DFT results

Calculations on tantalum germanide (Ta8Ge) (I4/mmm) (at the lattice parameters of Ta8In) with MS-B86bl yield a calculated band gap of 0.00 eV. With rVV10, we obtain for C3H9ISn (P21/m) a ΔEf of -0.21 eV atom⁻¹. Calculations on sodium indium bromide (NaIn2Br3) (C2/c) (C2 ordering, 56% unlike pairs) with HSE06 hybrid DFT yield a ΔE vs. Immm order of 3.894 meV atom⁻¹. With HISS, we obtain for Rh2In2Sn intermetallic (P-3m1) a second-order elastic constant C33 of 240.8 GPa, a second-order elastic constant C44 of 61.65 GPa, a VRH Poisson's ratio of 0.319, a longitudinal wave speed cL in a polycrystal of 4.807 km/s, a polycrystalline transverse sound velocity of 2.480 km/s and a θD from elastic constants of 311.4 K. Calculations on In2Al2PAs3 (Cmm2) (biaxial ε∥ = +3%, (001) plane) with HSE06 hybrid DFT yield a cell volume per atom of 25.4 Å3/atom. Calculations on TiNiCu2 intermetallic (P4/nmm) with EAM (force field) (remark: doubtful: it relaxed to a cell whose proportions differ from the given one's by over 8%) yield a second-order elastic constant C11 of 114.9 GPa, a second-order elastic constant C12 of 117.7 GPa, a second-order elastic constant C13 of 96.82 GPa, a second-order elastic constant C33 of 119.9 GPa and a second-order elastic constant C44 of 76.84 GPa. Calculations on CsRbH2Cl4 (I422) with DD-PBE0 yield a calculated minimum direct band gap of 8.565 eV. With HSE06 hybrid DFT, we obtain for PbSi7C2 (Cm) (remark: doubtful: it includes the strain energy of another functional's geometry) a ΔEf of 0.37 eV atom⁻¹. With HSE06+D3(BJ), we obtain for C3H6N2S (P21/c) (at p = 0.5 GPa) a cell volume per atom of 9.0 Å3/atom. In experiments on C3H6N2S (P21/c) at ambient pressure, the volume is 9.55 Å³/atom (120 K, diffraction). With r2SCAN meta-GGA, we obtain for Sn2Si7C (R3m) a unit-cell edge length a of 3.863 Å, a lattice constant c of 47.76 Å, a density ρ of 3.599 g/cm³ and a mean nearest-neighbor separation of 2.271 Å. With r2SCAN meta-GGA, we obtain for PbMgSeTe (Pmn21) (remark: doubtful) a cell volume per atom of 31.2 Å3/atom. With EAM (force field), we obtain for Co5Al7 intermetallic (Amm2) a Hill-averaged shear modulus GH of 40.10 GPa, an E_VRH of 104.8 GPa, a VRH Poisson's ratio of 0.307, a longitudinal wave speed cL in a polycrystal of 5.529 km/s, a polycrystalline transverse sound velocity of 2.920 km/s and a θD from elastic constants of 401.1 K. With HSE06 hybrid DFT, we obtain for IrNiAg3Pt2 intermetallic (Cm) an electronic DOS in a window of about ±0.2 eV centered on the Fermi energy of 0.325 states/eV per atom, a spin polarization near the Fermi level of -17.91 % and a maximum spin magnetic moment on a single atom of 1.419 Bohr magnetons. Calculations on KAg3HgC6N6 (P312) with evGW0@r²SCAN yield a calculated band gap of 5.13 eV. Calculations on zirconium titanium bismuth phosphide (ZrTi3Bi2P2) (P3m1) with DFT (PBEsol) yield a second-order elastic constant C33 of 178.3 GPa, a second-order elastic constant C44 of 105.5 GPa, a VRH Poisson's ratio of 0.260, a longitudinal wave speed cL in a polycrystal of 5.091 km/s, a polycrystalline transverse sound velocity of 2.901 km/s and a θD from elastic constants of 359.6 K. With HSE06 hybrid DFT, we obtain for AlYAu2 intermetallic (Fm-3m) a calculated band gap of 0.00 eV. Calculations on Hf3TaAl2C2 (P-6m2) with r2SCAN meta-GGA yield a density ρ of 10.41 g/cm³, a mean nearest-neighbor separation of 2.406 Å, a unit-cell edge length a of 3.206 Å and a lattice constant c of 28.47 Å. Calculations on C6Br6 (P21/c) with r²SCAN+D3(BJ) yield a mh* (harmonic average over directions) of 1.368 m0. With MACE-MPA-0 (machine-learned potential), we obtain for Ni3Pb4 intermetallic (R-3m) a K0 of 69 GPa. Calculations on SnGeSe2 (Pm) (-1.5% uniaxial strain along [010]) with rev-vdW-DF2 yield a cell volume per atom of 25.4 Å3/atom. With PET-OMat-S (machine-learned potential), we obtain for MnPt3Ni12 intermetallic (P4/mmm) a cell volume per atom of 11.9 Å3/atom. With PET-OMat-S (machine-learned potential), we obtain for MnOs6Ga6 intermetallic (Immm) (remark: doubtful: it relaxed to a cell whose proportions differ from the given one's by over 8%) a ΔEf of 0.27 eV atom⁻¹. Calculations on Ta4Hf5 intermetallic (P-3m1) with SevenNet-0 (machine-learned potential) (remark: without LO-TO splitting) yield a highest phonon wavenumber at q = 0 (without LO–TO splitting) of 110 cm^-1. Calculations on Au3Cu intermetallic (Pmmn) (biaxial ε∥ = -1.6%, (001) plane) with EAM (force field) yield a strain energy of 3.353 meV atom⁻¹ and an average in-plane stress (σxx + σyy)/2 (tensile > 0) of -2.335 GPa. Calculations on NpCuNO (P4/nmm) with r2SCAN meta-GGA yield an electronic DOS in a window of about ±0.2 eV centered on the Fermi energy of 0.121 states/eV per atom, a spin polarization near the Fermi level of 99.83 % and a maximum spin magnetic moment on a single atom of 3.090 Bohr magnetons. Calculations on Ag2MgCl2Br2 (Cmmm) with HSE06 hybrid DFT yield a ΔEf of -1.10 eV atom⁻¹. With rev-vdW-DF2, we obtain for Ta2NbW5 intermetallic (Fmm2) an electronic DOS in a window of about ±0.4 eV centered on the Fermi energy of 0.534 states/eV per atom. Calculations on InSeS (C2/m) with LDA (VWN) yield a calculated band gap of 0.43 eV. Calculations on C4H9N5 (C2/c) ((001) in-plane biaxial strain of -1.5%, no out-of-plane cell relaxation) with HSE06+D3 yield a mean nearest-neighbor separation of 1.150 Å, a distance from hydrogen to the closest atom in its first coordination shell of 1.066 Å and a maximum first-shell H–neighbour separation r_max of 1.092 Å. Calculations on GeO2 (I41/amd) with HSE06@PBE yield a calculated minimum direct band gap of 4.780 eV. As measured, GeO2 (rutile, P42/mnm) has a band gap of 4.6 eV (single crystal, spectroscopic ellipsometry). Calculations on C4I2F6Te (C2/c) with SG4 yield a me* of 2.64 m0. With MACE-MPA-0 (machine-learned potential), we obtain for Ba2OHI (P-1) (P-1 ordering, 43% unlike pairs) a ΔE vs. C2/m order of 2.029 meV atom⁻¹.